Simulation summary

At the SevenNet-l3i5 (machine-learned potential) level, W3Re (space group Pm-3n) shows a volume of 16 Å³/atom.
At the HSE06@PBE level, beta-Si3N4 (space group P63/m) shows a theoretical smallest direct gap of 6.043 eV. In the lab, Si3N4 (cubic spinel, Fd-3m) shows a band gap of 4.8 eV (powder, soft X-ray absorption and emission spectroscopy).
At the MEAM (force field) level, NiCoMn2 (space group Pmmm) (-2% (001) biaxial strain) shows a volume of 11 Å³/atom.
At the vdW-DF-cx level, BaCaNb2O6 (space group Fm-3m) shows a Poisson's ratio (Hill average) of 0.291, a longitudinal speed of sound in a polycrystal of 7.332 km/s, a transverse speed of sound in a polycrystal of 3.979 km/s and an elastic Debye temperature of 558.4 K.
At the DFT-PBE level, a sheet of ReWS2Se2 (remark: doubtful) shows a work function of 4.2 eV.
According to PBE+D3(BJ), a sheet of Bi2Te2Se (+1% biaxial strain in its plane) has a hole mass (harmonic mean over directions) of 0.539 m_e.
At the PBEsol+D3(BJ) level, InS (space group P63mc) shows a theoretical smallest direct gap of 0.645 eV. Experimentally, InS (orthorhombic, Pnnm) has a smallest direct gap of 2.58 eV (single crystal, 10 K, optical absorption).
At the PBE0 level, InP (space group R-3m) shows a theoretical smallest direct gap of 2.019 eV. In the lab, InP (cubic (-43m), F-43m) shows a band gap of 1.35 eV.
According to DFT (r2SCAN), tetragonal perovskite NbKO3 (uniaxial strain ∥ [110]: -2.25%) (remark: without LO-TO splitting) has a highest zone-center phonon of 643 cm-1. As measured, unstrained NbKO3 (orthorhombic perovskite, Amm2) has a highest zone-centre phonon of 600 cm⁻¹ (ceramic, 300 K, Raman).
According to DFT-PBE, PbSiGe2 (space group P-4m2) has a volume of 27 Å³/atom.
At the DFT-PBE level, MgHgF4 (space group Cmmm) shows a theoretical smallest direct gap of 2.349 eV.
At the DFT-PBEsol level, SnGe2SiO8 (space group C2) (+1.5% (100) biaxial strain) shows an energy relative to the unstrained cell of 0.362 meV/atom and a mean in-plane stress, positive in tension of 0.544 GPa.
According to PET-MAD-S 1.6 (machine-learned potential), WC-type MoN (space group P-6m2) has a lowest optical phonon at the zone centre (negative if imaginary) of 302.6 cm⁻¹.
According to SCAN, hexagonal BN (uniaxial strain ∥ [11-20]: +1.6%) (remark: doubtful) has a hole mass (harmonic mean over directions) of 1.035 m_e.
At the DFT (LDA) level, a sheet of GaTe (on the lattice of GaSe) shows a theoretical smallest direct gap of 2.250 eV.
At the DFT-PBEsol level, InAlN2 (space group Cm) (+2.4% biaxial strain in the (100) plane) shows a volume of 13 Å³/atom.